Simulation summary

orthorhombic perovskite BaTiO₃; LDA; volume per atom 12 A^3/atom [experiment: volume = 12.87 Å³/atom (diffraction)]
(110) L10 TiGa surface, film 9.8 angstroms in thickness; PBEsol; E_surf 1.6 J m⁻²
Ti2TaNbSi2Ge2 (space group Pmm2); PET-OMat-S (machine-learned potential); formation energy per atom -0.4 eV/atom
wurtzite CdS (space group P63mc), (10-10) surface, 14.3 Å film; HSE06@PBE; conduction band minimum below the vacuum level 4.3 eV [experiment: CdS (P63mc): electron affinity = 4.5 eV]
(100) Ga₂AlSbAs₂ surface (space group Imm2), film 8.3 angstroms in thickness; PBE+D3(BJ) (remark: doubtful: it includes the strain energy of another functional's geometry); E_surf 0.8 J m⁻²
InN (space group F-43m), (110) surface, 7.1 Å film; PBEsol; conduction band minimum below the vacuum level 4.7 eV [experiment: InN (P63mc): electron affinity = 5.8 eV (approximate value)]
AuBe5-type ZrNi₅ (space group F4̄3m), Y-on-Zr substitution, substitution level 1/4; PBE; substitutional energy 0.7 eV
Pt₂GaSb (space group Pmn2₁); PBEsol; volume per atom 18 A^3/atom
TiS₂ (space group P3̄m1), free-standing 2D crystal, 5-layer stack; PBE+D3(BJ); work function 5.8 eV
TiTaC (space group R3m); PET-OMat-S (machine-learned potential); formation energy per atom -0.6 eV/atom
MgY₂Ge₂ (space group P4/mbm); PBE; formation energy per atom -0.8 eV/atom
SiGe (space group Imm2), Sn-on-Ge substitution (site 3 of 3), substitution level 1/15; PBE0@PBE; calculated max. energy gap near EF 1.512 eV; calculated HOMO-LUMO gap 1.512 eV [experiment: Si0.5Ge0.5 (alloy, amorphous): optical gap = 1.43 eV (film, hydrogenated a-Si,Ge:H, about 50 at.% Ge, magnetron sputtered, Tauc plot)]
Si5GeC6 (space group P31m); PBEsol; static relative permittivity 11
cubic perovskite CaTiO₃; PBEsol+U; calculated band gap 2.2 eV [experiment: CaTiO3 (Pnma): band gap = 3.4 eV]
B2 NiMn (space group Pm-3m), (110) surface, 6.2 Å film; r2SCAN; magnetization M 2.4 Bohr magnetons per atom
(001) YNbO₄ surface (space group P2/c), film 5.3 angstroms in thickness; PBE0@PBE; conduction band minimum below the vacuum level 2.0 eV
(110) MgCdSe₂ surface (space group I4̄2d), film 6.4 angstroms in thickness; PBE0@PBE; VBM depth below vacuum 6.9 eV
Nb3As3IBr2 (space group Cm); LDA (remark: doubtful: it includes the strain energy of another functional's geometry); ΔH_mix relative to NbAsI (Cm) and NbAsBr (Cm) 14.78 meV per atom
HfInC₂ (space group P2/m); PBEsol; mean interatomic distance between hafnium and its 6 nearest neighbouring atoms 2.310 Å
(100) marcasite-type RuAs₂ surface (space group Pnnm), film 8.2 angstroms in thickness; PET-OMat-S (machine-learned potential); E_surf 1.8 J m⁻²
Ga4TeSeS2 (space group Cm); rev-vdW-DF2; volume per atom 25 A^3/atom
MgCdO2 (space group P4/mmm); PBE+D3(BJ) (remark: doubtful: it includes the strain energy of another functional's geometry); ΔH_mix relative to MgO (Fm3̄m) and CdO (Fm3̄m) 146.6 meV per atom
Hg₂STe (space group R3m), Cu-on-Hg substitution (next to 1 S and 3 Te), substitution level 1/14; PBEsol; cell parameter a 4.325 Å; c 21.50 Å; average bond length at the dopant site (4 nearest neighbors) 2.446 Å; ΔV_atom/V_atom -2.979 %
rock-salt MgO, neutral Mg vacancy, supercell of 32 atoms; LAK; net magnetic moment of the simulation cell (spin only) 2 μB; maximum local spin moment 0.184 μB
1T-CrTe₂, free-standing 2D crystal, 1L nanosheet; LDA; magnetization M 0.8 Bohr magnetons per atom
(110) CuTe surface (space group Fm3̄m), film 7.6 angstroms in thickness; r2SCAN (remark: doubtful: it includes the strain energy of another functional's geometry); E_surf 0.6 J m⁻²
K₄Cl₃Br (space group R3̄m), Te-on-Br substitution, substitution level 1/4; PBEsol (remark: doubtful); maximum local spin moment 0.600 μB
Cd8Se3STe4 (space group P3m1); PET-MAD-S 1.6 (machine-learned potential); arithmetic mean of the Voigt and Reuss shear moduli 12.71 GPa; modulus of elasticity (Hill average) 34.69 GPa; elastic tensor component C11 60.43 GPa; elastic tensor component C12 34.99 GPa; elastic tensor component C13 30.39 GPa; elastic tensor component C33 71.80 GPa
Sn₂SiGeO₈ (space group P1); SevenNet-0 (machine-learned potential); arithmetic mean of the Voigt and Reuss shear moduli 14.17 GPa; modulus of elasticity (Hill average) 35.09 GPa; max. Γ phonon freq. (computed cell) 1007 cm^-1; ΔH_mix relative to SnSiO₄ (C2) and SnGeO₄ (C2) 5.178 meV per atom; Poisson's ratio (Hill) 0.238; polycrystalline longitudinal sound velocity 3.469 km/s
ScMn2S3 (space group Immm); PBEsol; volume per atom 16 A^3/atom
ZB GaAs; MACE-MPA-0 (machine-learned potential); volume per atom 24 A^3/atom [experiment: volume = 22.59 Å³/atom (diffraction)]
GaAlO₃ (space group R3̄), N-on-O substitution, doped with 16.7% nitrogen; PBEsol; net magnetic moment of the simulation cell (spin only) 1 μB; maximum local spin moment 0.514 μB